[PBE] rock-salt CaSe in Fm-3m: volume per atom = 26.7 Å^3/atom
[PET-OMat-S (machine-learned potential)] ZnAl2O4 spinel, 12 GPa: volume per atom = 9.2 Å^3/atom [experiment: ZnAl2O4 (Fd-3m) at ambient pressure: volume 9.46 Å³/atom (diffraction)]
[PET-MAD-S 1.6 (machine-learned potential)] trigonal AuAg2Sn in P-3m1, trigonal: volume per atom = 19.4 Å^3/atom
[PBE+D4] fluorite-type AuGa2, under uniaxial strain of +3% in the [001] direction: volume per atom = 19.0 Å^3/atom [experiment: unstrained AuGa2 (Fm-3m): volume 18.57 Å³/atom (diffraction)]
[LDA] Al: volume per atom = 15.8 Å^3/atom [experiment: volume 16.41 Å³/atom (diffraction)]
[PBEsol] tetragonal Hf2Au in I4/mmm, tetragonal, under biaxial strain of +2.4% in the (001) plane: volume per atom = 20.1 Å^3/atom [experiment: unstrained Hf2Au (I4/mmm): volume 20.19 Å³/atom (diffraction)]
[rigid-ion Morse (force field)] hexagonal MgZnO2 in P-6m2, hexagonal, under biaxial strain of +2% in the (0001) plane: volume per atom = 11.3 Å^3/atom
[PBEsol] cubic RhAl3 in Pm-3m, cubic: volume per atom = 14.2 Å^3/atom
[PBEsol] hexagonal Tl in P63/mmc, hexagonal: volume per atom = 28.7 Å^3/atom [experiment: volume 28.57 Å³/atom (297 K, diffraction)]
[PBEsol] tetragonal GaAlSb2 in P-4m2, tetragonal: volume per atom = 29.0 Å^3/atom
[LDA] wurtzite ZnS, 10 GPa: volume per atom = 16.8 Å^3/atom [experiment: ZnS (P63mc) at ambient pressure: volume 19.81 Å³/atom (diffraction)]
[rev-vdW-DF2] Heusler ScPd2Sn in Fm-3m: volume per atom = 17.9 Å^3/atom [experiment: volume 17.19 Å³/atom (diffraction)]